Computed values

r²SCAN predicts that HoNiSi2 (Cmcm) has a ρ(300 K) of 18.0 micro-ohm cm.
r²SCAN gives rutile SnO2 a vibrational frequency with the highest IR intensity of 598 cm^-1, an absolute infrared intensity of the most intense band of 896 km/mol, a ΣI_IR of 2250 km/mol and a highest longitudinal-optic (LO) polar mode frequency of 743 cm^-1.
r²SCAN gives Lu2Si2O7 (P43212) an atomic volume of 11.7 Å^3/atom. Measurements on it find a volume of 11.70 Å³/atom (293 K, diffraction).
r2SCAN and HSE06 predicts that Ca4Ru6O19 (I23) has a C11 of 211 GPa, a C12 of 54.6 GPa and a C44 of 21.2 GPa.